formula, symmetry, functional, result, measured
(310) AlFe7 surface, Im-3m, r²SCAN, surface energy 2.48 J/m2, -
Sc2SbO, Pmmn, r²SCAN, coherence length without defects in r2SCAN 2260 nm; London penetration depth without defects in r2SCAN 69 nm; product of λ and the phonons' mean square energy in r2SCAN 271 meV²; logarithmic mean energy of the phonons that couple 18.5 meV, -
rhombohedral tetraaluminium tricarbide, R-3m, GW (G₀W₀@r2SCAN), calculated band gap 2.41 eV, "band gap = 2.3 eV (single crystal, optical absorption)"
(001) double perovskite WMgLaNaO6 surface, C2/m, r²SCAN, ionization energy 5.67 eV, -